Computed values

crystal  symmetry  case  method  remark  result  observed
Sc3PbC  Pm-3m  -  PBEsol  -  polycrystalline Poisson's ratio ν (Hill average) 0.188; longitudinal sound velocity v_l (polycrystalline) 5.798 km/s; transverse sound velocity v_t of the polycrystalline aggregate 3.595 km/s; θ_D from the mean sound velocity 447.4 K  -
CsYTe2  R-3m  -  PBEsol  -  volume per atom 37.7 A^3/atom  -
VMoN2  Imm2  -  r2SCAN  -  ΔH_f -0.91 eV/atom  -
antifluorite Mg2Sn  Fm-3m  at 2 GPa  revPBE  -  volume per atom 25.9 A^3/atom  Mg2Sn (Fm-3m) at ambient pressure: volume 25.73 Å³/atom (diffraction)
rock-salt NbC  -  pressure: 2 GPa  PBEsol  -  calculated energy gap 0.00 eV  NbC (Fm-3m) at ambient pressure: band gap 0 eV (a metal, no gap)
CrB-type NiB  -  -  WC  -  volume per atom 7.9 A^3/atom  volume 8.02 Å³/atom (diffraction)
KTaO3  Pm-3m  +1.5% biaxial strain in the (001) plane, other dimensions held  HSE06@PBE  -  calculated energy gap 3.85 eV  unstrained KTaO3 (perovskite, Pm-3m): band gap 3.5 eV
SrAs  P-62m  -  PBEsol  -  K_0 44 GPa  -
InAl2As2Sb  I-4m2  -  rSCAN  -  electron effective mass m* 0.11 m_0  -
ordered Cd0.5Zn0.5Se  P-4m2  -  LDA  -  volume per atom 24.2 A^3/atom  -
ordered Sc0.75In0.25N  I4/mmm  -  PBEsol  without LO-TO splitting  highest optical phonon frequency at Γ 521 1/cm  -
D022 NbAl3  I4/mmm  -  PBEsol  -  K_0 134 GPa  -
antifluorite Li2Se  Fm-3m  -  PET-OMAD-S (machine-learned potential)  -  volume per atom 17.5 A^3/atom  volume 18.05 Å³/atom (diffraction)
BaMg2Sb2  P-3m1  biaxial ε_∥ = -1.6%, (0001) plane  HSE06@PBE  -  calculated direct band gap 2.121 eV  -
ordered Hg0.5Cd0.5Se  R3m  -  PBEsol  -  K_0 52 GPa  -
wurtzite BP  -  pressure: 4 GPa  PET-OMAD-S (machine-learned potential)  -  elastic stiffness constant C44 119.8 GPa; polycrystalline Poisson's ratio ν (Hill average) 0.193; longitudinal sound velocity v_l (polycrystalline) 10.92 km/s; transverse sound velocity v_t of the polycrystalline aggregate 6.738 km/s; θ_D from the mean sound velocity 986.4 K  BP (F-43m) at ambient pressure: Poisson's ratio 0.19, Debye temperature 985 K
Li3Au  Fm-3m  uniaxial ε_[001] = +3%, ε_⊥ = 0  r2SCAN  -  density of states N(E) averaged over approximately E_F ± 0.2 eV 0.304 states/eV per atom; mean magnitude of the group velocity on the Fermi surface 7.850 10⁵ m/s; orientationally averaged unscreened plasma frequency 6.000 eV; Drude plasma frequency for light polarized in the basal plane 5.989 eV; c-axis unscreened plasma energy 6.021 eV; E_strained − E_unstrained 1.670 meV/atom  -
NbMoHfC  P-6m2  -  PBEsol  -  volume per atom 15.2 A^3/atom  -
L12 TaCo3  -  ε_[001] = -1%, uniaxial  revPBE  -  calculated energy gap 0.00 eV  -
GaP  -  -  PBEsol on HSE06 bands+SOC  -  directionally averaged electron mobility at 300 K 280.2 cm² V⁻¹ s⁻¹; μ_p at 300 K (isotropic average) 241.1 cm² V⁻¹ s⁻¹  electron mobility 190 cm²/(V s) (zinc blende, 300 K), hole mobility 150 cm²/(V s) (298 K)
TaW2  Fmmm  -  PET-OMAD-S (machine-learned potential)  without LO-TO splitting  highest optical phonon frequency at Γ 180 1/cm  -
ordered Sc0.5Al0.5N  P3m1  biaxial ε_∥ = -4.5%, (0001) plane  PET-OMat-S (machine-learned potential)  -  volume per atom 12.0 A^3/atom  -
cadmoselite (CdSe)  -  -  PBEsol  -  elastic stiffness constant C33 82.20 GPa; elastic stiffness constant C44 12.71 GPa; polycrystalline Poisson's ratio ν (Hill average) 0.370; longitudinal sound velocity v_l (polycrystalline) 3.575 km/s; transverse sound velocity v_t of the polycrystalline aggregate 1.623 km/s; θ_D from the mean sound velocity 178.9 K  C33 81.7 GPa (hexagonal, 298 K, ultrasound), C44 13.2 GPa (at room temperature, on a single crystal), Poisson's ratio 0.37, longitudinal speed of sound 3.68 km/s (polycrystal, 295 K, ultrasonic pulse-echo), transverse speed of sound 1540 m/s, or 1.54 km/s (hexagonal, class 6mm, piezoelectrically stiffened shear mode v4D), Debye temperature 182 K
cubic Laves phase CaPt2  -  -  PBEsol  -  volume per atom 18.3 A^3/atom  -
AlSb  -  -  PBEsol  -  volume per atom 29.3 A^3/atom  volume 28.86 Å³/atom (diffraction)
rock-salt BaS  -  biaxial ε_∥ = -2.4%, (110) plane  PBE+D3  -  volume per atom 31.5 A^3/atom  unstrained BaS (Fm-3m): volume 32.58 Å³/atom (diffraction)
cubic Na2S  -  biaxial ε_∥ = +1.5%, (110) plane  LDA  -  volume per atom 22.3 A^3/atom  unstrained Na2S (Fm-3m): volume 23.39 Å³/atom (diffraction)
rock-salt RbF  Fm-3m  pressure: 1 GPa  HSE06@PBE  -  calculated direct band gap 8.148 eV  RbF (rock salt, Fm-3m) at ambient pressure: band gap 10.3 eV (mostly low-temperature values)
wurtzite MgS  P63mc  -  PET-OMAD-S (machine-learned potential)  -  volume per atom 22.5 A^3/atom  MgS (Fm-3m): volume 17.61 Å³/atom (diffraction)
Li3Al2  R-3m  -  PBEsol  -  density of states N(E) averaged over approximately E_F ± 0.2 eV 0.193 states/eV per atom; orientationally averaged unscreened plasma frequency 5.324 eV; Drude plasma frequency for light polarized in the basal plane 5.452 eV; c-axis unscreened plasma energy 5.058 eV; direction-averaged resistivity scaling figure of merit (ρ_0λ) 16.48 10⁻¹⁶ Ω m²; ρλ perpendicular to the c-axis 15.48 10⁻¹⁶ Ω m²  -
ordered Ge0.75Si0.25  P3m1  biaxial ε_∥ = -1.5%, (0001) plane  PBEsol0  -  calculated energy gap 1.20 eV  -
rutile GeO2  -  biaxial ε_∥ = +1%, (001) plane  GW (G₀W₀@PBEsol)  -  calculated energy gap 3.53 eV  unstrained GeO2 (rutile, P42/mnm): band gap 4.68 eV (10 K, optical absorption)